Simulation summary

We ran MACE-MPA-0 (machine-learned potential) on TaNbSe5 (Pm) and found that its lowest zone-centre optic mode frequency (negative when imaginary) is -35.45 cm⁻¹.
When wurtzite LiCl is calculated with DFT-PBE, the V/N is 21 Å³ per atom. Experimentally, LiCl (Fm-3m) has a volume of 17.00 Å³/atom (diffraction).
When B1 RbBr (+2% (001) biaxial strain, out-of-plane dimension fixed) is calculated with DFT-PBEsol (remark: without LO-TO splitting), the maximum zone-center phonon frequency (no LO-TO splitting) is 87 cm⁻¹. In the lab, RbBr (Fm-3m) shows a highest zone-centre phonon of 88 cm⁻¹ (film, far-infrared transmission).
We ran HSE06@PBE on Mg3ZnO4 (P-6m2) and found that its calculated Eg is 4.0 eV.
We ran DFT-PBEsol on ScNbGa2 (P4/mmm) and found that its ρ_calc is 6.849 g/cm3, its avg. NN distance rNN is 2.848 Å, its unit-cell edge length a is 2.884 Å, its cell length c is 8.081 Å and its average of the 12 shortest interatomic distances from the Ga site is 2.875 Å.
We ran DFT-r2SCAN on ordered Sn0.375Si0.625 (P3m1) and found that its ρ_calc is 4.074 g/cm3, its avg. NN distance rNN is 2.490 Å, its unit-cell edge length a is 4.132 Å, its cell length c is 13.69 Å and its average of the 4 shortest interatomic distances from the Sn site is 2.575 Å.
When ordered In0.5Ga0.5P (P4/mmm) is calculated with SevenNet-0 (machine-learned potential), the formation enthalpy is 0.1 eV per atom.
When beta-quartz SiO2 (+1.5% uniaxial deformation along [1-100], cell otherwise fixed) is calculated with HSE06@PBE, the calculated smallest valence-to-conduction band gap at the same k-point is 7.686 eV. In experiments on unstrained SiO2 (P42/mnm), the optical gap is 8.75 eV (single crystal, 290 K, optical absorption threshold).
We ran optB86b-vdW on Mg5Cd2O7 (C2/m) and found that its calculated smallest valence-to-conduction band gap at the same k-point is 2.528 eV.
We ran MACE-MPA-0+D3(BJ) (machine-learned potential) on AuI (P63mc) and found that its formation enthalpy is -0.1 eV per atom. Experimentally, AuI (P42/ncm) has a formation enthalpy of 0 eV/atom (powder, 298.15 K, evaluated thermochemical table).
We ran DFT-PBEsol on CrMoN2 (P4/mmm) and found that its lowest zone-centre optic mode frequency (negative when imaginary) is -236.5 cm⁻¹.
We ran DFT-PBE on TiTaO4 (R-3m) and found that its formation enthalpy is -2.6 eV per atom.
We ran DFT-PBE on TiNbMn4 (P-3m1) and found that its V/N is 13 Å³ per atom.
We ran DFT (LDA) on AlBN2 (Cm) and found that its V/N is 10 Å³ per atom.
When Co2AlBi (P21) (+0.5% uniaxial deformation along [010]) is calculated with DFT-PBE, the V/N is 15 Å³ per atom.
We ran DFT-PBEsol on ordered Cd0.5Zn0.5WO4 (P2) (+2.4% uniaxial deformation along [100]) and found that its unit-cell edge length a is 4.954 Å, its unit-cell edge length b is 5.786 Å, its cell length c is 4.971 Å, its ρ_calc is 7.851 g/cm3, its avg. NN distance rNN is 1.898 Å and its shortest Zn–neighbor distance in the first coordination shell is 2.061 Å.
We ran MACE-MPA-0 (machine-learned potential) on Ta3TiVC5 (I4mm) and found that its lowest zone-centre optic mode frequency (negative when imaginary) is 91.14 cm⁻¹.
We ran PBE+SOC on ordered CdSe0.5Te0.5 (P-4m2) ((001) plane strained biaxially by -2.4%) and found that its energy difference ΔE with respect to the unstrained lattice is 4.471 meV per atom and its average in-plane stress (tensile positive) is -0.933 GPa.
We ran DFT-PBE on ZnSiSb2 (R3m) and found that its ρ_calc is 4.891 g/cm3, its avg. NN distance rNN is 2.612 Å, its unit-cell edge length a is 4.337 Å, its cell length c is 21.07 Å and its average of the 4 shortest interatomic distances from the Sb site is 2.654 Å.
When FeCr2S2Se2 (C2/m) is calculated with DFT-PBE, the near-Fermi-level density of states (DOS, window half-width ≈ 0.2 eV) is 0.547 states/eV per atom, the spin polarization near the Fermi level is 82.51 % and the largest single-site spin moment (m_max) is 2.992 μ_B.
We ran DFT-PBE on FeCo3Se8 (R-3) and found that its V/N is 17 Å³ per atom.
When B2 PdAl ((110) plane strained biaxially by -1%) is calculated with DFT-PBEsol, the V/N is 14 Å³ per atom.
When HfMnB (P-62m) is calculated with DFT-r2SCAN, the net spin moment is 0.6 μB per atom.
When Cd2HgS2Se (P3m1) is calculated with AM05, the V/N is 26 Å³ per atom.